1. rock-salt chromium(III) nitride (Fm3̄m, cubic): DFT (LDA) (remark: not the ground state) volume 8.0 Å³/atom [lab value: volume = 8.92 Å³/atom (diffraction)]
2. Hf₂MoN₃ (P3̄m1, trigonal): PET-MAD-S 1.6 (machine-learned potential) elastic constant C44 173.5 GPa, Poisson's ratio (Hill average) 0.325, longitudinal speed of sound in a polycrystal 5.504 km/s, transverse speed of sound in a polycrystal 2.801 km/s, elastic Debye temperature 418.5 K